{"compound": "GaAlNi2Ca", "space_group": "#22", "method": "PBEsol", "computed VBM–CBM gap [eV]": 0.00}
{"compound": "(11-20)-oriented AlLiRb2F6 surface", "space_group": "#164", "system": "5.9 Å film", "method": "HSE06", "computed VBM–CBM gap [eV]": 7.44}
{"compound": "(001)-oriented ordered Ta0.8Nb0.2 surface", "space_group": "#87", "system": "9.8 Å film", "method": "HISS", "computed VBM–CBM gap [eV]": 0.00}
{"compound": "Rb2CdF2Cl2", "space_group": "I4/mmm", "system": "(100) surface, 9.1 Å film", "method": "PBEsol", "computed VBM–CBM gap [eV]": 3.73}
{"compound": "(11-20)-oriented SnInAu2 surface", "space_group": "#160", "system": "7.9 Å film", "method": "LDA", "computed VBM–CBM gap [eV]": 0.00}
{"compound": "(11-20)-oriented MoAs surface", "space_group": "#187", "system": "10.0 Å film", "method": "r2SCAN", "computed VBM–CBM gap [eV]": 0.00}
{"compound": "ordered In0.8Ga0.2As0.2Sb0.8", "space_group": "#119", "method": "HSE06", "computed VBM–CBM gap [eV]": 0.21}
{"compound": "In2CuAu6", "space_group": "#136", "method": "HISS", "computed VBM–CBM gap [eV]": 0.00}
{"compound": "LiSi2As3", "space_group": "#44", "method": "LDA", "computed VBM–CBM gap [eV]": 0.00}
{"compound": "(100)-oriented Ga2Zr2La surface", "space_group": "#139", "system": "4.3 Å film", "method": "r2SCAN+SOC", "computed VBM–CBM gap [eV]": 0.00}
{"compound": "LiGaO2", "space_group": "I-42d", "experiment": "LiGaO2 (Pna21): band gap = 5.6 eV (powder, optical band gap)", "method": "HISS", "computed VBM–CBM gap [eV]": 6.04}
{"compound": "AgCdY10", "space_group": "#139", "method": "HSE06", "computed VBM–CBM gap [eV]": 0.00}
{"compound": "WSe3O12", "space_group": "#5", "method": "HSE06", "computed VBM–CBM gap [eV]": 1.46}
{"compound": "(11-20)-oriented ordered Cd0.8Hg0.2S0.8Se0.2 surface", "space_group": "#160", "system": "4.2 Å film", "method": "r2SCAN", "computed VBM–CBM gap [eV]": 2.17}
{"compound": "AgCa2N", "space_group": "#63", "method": "HISS", "computed VBM–CBM gap [eV]": 0.00}
{"compound": "Mg6AuBi2", "space_group": "P-62m", "system": "(10-10) surface, 6.6 Å film", "method": "r2SCAN", "computed VBM–CBM gap [eV]": 0.00}
{"compound": "IrKCs2F6", "space_group": "#225", "method": "WC", "computed VBM–CBM gap [eV]": 2.37}
{"compound": "InScCaO4", "space_group": "#36", "method": "LDA", "computed VBM–CBM gap [eV]": 3.30}
{"compound": "AlY2N3", "space_group": "#12", "method": "LDA", "computed VBM–CBM gap [eV]": 0.45}
{"compound": "(11-20)-oriented CuNiMo surface", "space_group": "#187", "system": "4.1 Å film", "method": "HSE06", "computed VBM–CBM gap [eV]": 0.00}
{"compound": "(110)-oriented MoNb2Ti surface", "space_group": "#216", "system": "4.5 Å film", "method": "BLYP", "computed VBM–CBM gap [eV]": 0.00}
{"compound": "Zr3TiCo4Ge4", "space_group": "Cm", "method": "PBEsol", "computed VBM–CBM gap [eV]": 0.00}
{"compound": "LiCsTeBr2Cl4", "space_group": "#5", "method": "HSE06", "computed VBM–CBM gap [eV]": 3.56}
{"compound": "TiIrCo4", "space_group": "F-43m", "method": "LDA", "computed VBM–CBM gap [eV]": 0.00}
{"compound": "Cd3SbBr3", "space_group": "#221", "method": "HSEsol", "computed VBM–CBM gap [eV]": 0.00}
{"compound": "Ag3Te", "space_group": "P63/mmc", "system": "(0001) surface, 9.5 Å film", "method": "HSE06", "computed VBM–CBM gap [eV]": 0.00}
{"compound": "LiCl", "system": "(110)-cut slab, about 12 Å thick", "method": "HSE06", "computed VBM–CBM gap [eV]": 5.06}
{"compound": "(110)-oriented ZnAgYLa surface", "space_group": "#99", "system": "7.7 Å film", "method": "HISS+SOC", "computed VBM–CBM gap [eV]": 0.00}
{"compound": "CaIrO3", "space_group": "R-3", "experiment": "CaIrO3 (post-perovskite, Cmcm): band gap = 0.34 eV (resistivity)", "method": "TASK", "computed VBM–CBM gap [eV]": 0.00}
{"compound": "(110)-oriented PtSnS2Te2 surface", "space_group": "#44", "system": "10.8 Å film", "method": "N12", "computed VBM–CBM gap [eV]": 0.24}
{"compound": "MgSr3C8", "space_group": "#8", "method": "HSE06", "computed VBM–CBM gap [eV]": 3.67}
{"compound": "Sc2Se3", "space_group": "#164", "system": "nanosheet, 3 layers", "experiment": "bulk Sc2Se3 (Fddd): band gap = 2.13 eV", "method": "HSE06+D3", "computed VBM–CBM gap [eV]": 2.21}